Computed values

Ga2AlN3 in P3m1, #156, neutral aluminum-site vacancy (V_Al) (site 2 of 2), 36-atom supercell by PBE+D3 → total spin magnetic moment of the cell 3 μB, maximum spin magnetic moment on a single atom 0.601 μB
rhombohedral Al4C3 in R-3m, #166, neutral copper in an interstitial position (Cu_i), supercell of 28 atoms, under carbon-rich conditions by DFT (PBE) → E_form 3.14 eV
beta-Si3N4, (0001)-oriented surface, 7.3 Å thick layer by HSE06@PBE → E_vac − E_CBM 3.41 eV; vs observed: Si3N4 (amorphous): electron affinity 2.1 eV
h-MgO, (10-10)-oriented surface, 18.3 Å thick layer by HSE06 hybrid DFT → computed band gap 4.54 eV; vs observed: bulk MgO (rock salt, Fm-3m): band gap 7.83 eV